DFT results

AlMoSi (Fdd2) was studied in HSE12s+SOC, where its theoretical E$_{gap}$ equals 0.00 eV.
Within DFT-LDA, Ni$_2$ZrP$_2$ (I4/mmm) (+1% biaxial strain parallel to (100), zero out-of-plane strain) is found to have a theoretical E$_{gap}$ of 0.00 eV.
AlGa$_3$InSb$_5$ (R3m) (+2% biaxial strain parallel to (0001)) was studied in GGA-PBEsol, where its theoretical E$_{gap}$ equals 0.00 eV.
Within TPSS, CuRhAg$_2$ (P4mm) is found to have a theoretical E$_{gap}$ of 0.00 eV.
Al2BP2As (I-4m2) (-2.4% biaxial strain in the (001) plane, other dimensions held) was studied in HSE, where its theoretical E$_{gap}$ equals 1.41 eV.
ZnPtTaLi (F$\bar{4}$3m) was studied in revM11, where its theoretical E$_{gap}$ equals 5.74 eV.
Within HISS, Sn$_2$ZnPbSe$_4$ (Pmmm) (in the unit cell of PbCdSn$_2$Se$_4$) is found to have a theoretical E$_{gap}$ of 0.00 eV.
Within DFT-LDA, Hf$_2$CAs (P6$_3$/mmc) is found to have a theoretical E$_{gap}$ of 0.00 eV.
Within HSE, Nb3CN2 (Amm2) is found to have a theoretical E$_{gap}$ of 0.00 eV.
ordered TaW$_{0.5}$Mo$_{1.5}$ (P4/mmm) was studied in DFT-LDA, where its theoretical E$_{gap}$ equals 0.00 eV.
PbCd$_4$STe$_4$ (R3m) was studied in ωB97X (remark: doubtful: the k-mesh, or the interpolation on it, may be too coarse), where its theoretical E$_{gap}$ equals 7.29 eV.
Within r²SCAN, ordered Hg$_{0.6}$Zn$_{0.4}$Te (Imm2) is found to have a theoretical E$_{gap}$ of 0.25 eV.
Within DFT-LDA, TiZrSi (I4/mmm) (+2.4% biaxial strain parallel to (001), zero out-of-plane strain) is found to have a theoretical E$_{gap}$ of 0.00 eV.
Within HSEsol, AlMnSi (Pnma) is found to have a theoretical E$_{gap}$ of 1.92 eV.
ordered Ba$_{0.5}$Ca$_{0.5}$Se (P6$_3$/mmc) (in the unit cell of BaCaS$_2$) was studied in HISS, where its theoretical E$_{gap}$ equals 2.68 eV.
NaLiSnF6 (P312) (on the lattice of NaLiTiF6) was studied in QSGW, where its theoretical E$_{gap}$ equals 11.92 eV.
CsHS (P2$_1$/m) (-0.5% biaxial strain parallel to (010)) was studied in rSCAN, where its theoretical E$_{gap}$ equals 3.54 eV.
Within DFT-LDA, RuMnTaTi (Cmm2) is found to have a theoretical E$_{gap}$ of 0.00 eV.
ordered Ge$_{0.5}$Si$_{0.5}$O$_2$ (I4$_1$md) (uniaxially strained by -2% along [110]) was studied in rev-vdW-DF2, where its theoretical E$_{gap}$ equals 3.35 eV.
Within PBEsol+DMFT, Ti2N (P-31m) is found to have a theoretical E$_{gap}$ of 0.00 eV.
PdKCsCl$_4$ (Pmmm) (+3% biaxial strain parallel to (001), zero out-of-plane strain) was studied in r²SCAN, where its theoretical E$_{gap}$ equals 1.93 eV.
SnHfScN (P$\bar{6}$m2) was studied in HISS, where its theoretical E$_{gap}$ equals 0.00 eV.
Al$_6$ZrSc$_2$ (P6/mmm) was studied in WC, where its theoretical E$_{gap}$ equals 0.00 eV.
Within HSE, MoFeCoPb (F-43m) (on the lattice of CrFeCoPb) is found to have a theoretical E$_{gap}$ of 0.00 eV.
A15 V3Au (Pm-3n) (-1.6% biaxial strain in the (110) plane) was studied in r2SCAN+SOC, where its theoretical E$_{gap}$ equals 0.00 eV. Experimentally, unstrained V3Au (A15, Pm-3n) has a band gap of 0 eV (a metal, no gap).
Within HSE, HfTiZrN$_3$ (Imm2) is found to have a theoretical E$_{gap}$ of 0.00 eV.
hexagonal CrSi$_2$ (uniaxially strained by +1.5% along [11$\bar{2}$0]) was studied in DD-r2SCANH, where its theoretical E$_{gap}$ equals 0.79 eV. In the lab, unstrained CrSi2 (P6222) shows a band gap of 0.3 eV (approximate value).
Within HSE12s, Sc2GaAl3 (Pmm2) is found to have a theoretical E$_{gap}$ of 0.00 eV.
Within evGW@r2SCAN, zinc-blende MgTe (uniaxially strained by +1% along [001]) is found to have a theoretical E$_{gap}$ of 4.40 eV. In the lab, unstrained MgTe (F-43m) shows a band gap of 3.6 eV.
Au$_2$Zr$_8$InMg (I4/mmm) was studied in HISS, where its theoretical E$_{gap}$ equals 0.00 eV.
Within HSE, monoclinic HfO$_2$ (P2$_1$/c) (+1% biaxial strain parallel to (010)) is found to have a theoretical E$_{gap}$ of 5.70 eV. Measurements on unstrained HfO2 (monoclinic, P21/c) find a band gap of 5.7 eV.
Within evGW0@r2SCAN, CaKCO$_3$F (P$\bar{6}$m2) is found to have a theoretical E$_{gap}$ of 7.42 eV.